First-principles data

[DFT (PBEsol)] B5N8Sc3 [Cm, No. 8]: V/N = 9.3 Å3/atom
[DFT (PBE)] Al2GaS6Sc [R3, No. 146], lead substituting for aluminum (site 2 of 2), 1 in every 6 substituted: lattice parameter a = 6.279 angstrom, cell parameter along the c axis = 17.82 angstrom, average of the 6 shortest interatomic distances from the doping site = 2.974 angstrom, volume change per atom = 7.764 %
[MACE-MPA-0 (machine-learned potential)] AgCu4Ni(010) slab [Cm, No. 8], film 7.4 angstroms in thickness: surface energy γ = 1.32 J m-2
[DFT (PBE)] C1b MnPtSb, lead substituting for antimony, 1 in every 8 substituted: DOS near EF (about ±0.4 eV) = 0.342 states/eV per atom, electron spin polarization in an energy window around EF = 47.28 %, total spin moment ms of the cell = 31.68 μ_B, largest local spin magnetic moment μ_spin = 3.885 μ_B
[DFT (PBEsol)] NiAs-type platinum monobismuthide(10-10) slab [P63/mmc, No. 194], film 15.1 angstroms in thickness: DOS near EF (about ±0.2 eV) = 0.575 states/eV per atom
[r2SCAN meta-GGA] Ge3MgO4, atomically thin sheet: E_f = -1.40 eV per atom
[DFT (PBE)] GaAs (gallium arsenide), (110) surface slab, thickness ≈ 8 Å, N substituted for the outermost As: ionization potential (IP) = 4.94 eV
[HSE06 hybrid DFT] AsP [R3m]: calculated VBM–CBM gap = 0.00 eV; vs lab value: AsP (alloy, Cmce): band gap 0.23 eV (FTIR absorption)
[PBE+D3] B1 zinc oxide(110) slab, film 13.8 angstroms in thickness: E_vac − EF = 5.20 eV; vs lab value: ZnO (P63mc): work function 4.45 eV (bulk, approximate)
[DFT (PBE)] BaO6SrZr2(100) slab [I-42m, No. 121], film 5.9 angstroms in thickness: mean nearest-neighbour distance = 2.119 angstrom, film thickness measured between the outermost atomic centers = 4.776 angstrom, shortest nearest-neighbor distance = 1.927 angstrom
[r2SCAN+rVV10] C11b CuHf2(110) slab, film 11.0 angstroms in thickness (remark: doubtful: it includes the strain energy of another functional's geometry): surface energy γ = 2.32 J m-2
[DFT (PBE)] beta-germanium nitride(0001) slab [P63/m, No. 176], film 4.7 angstroms in thickness: mean nearest-neighbour distance = 1.815 angstrom, film thickness measured between the outermost atomic centers = 3.853 angstrom, shortest nearest-neighbor distance = 1.762 angstrom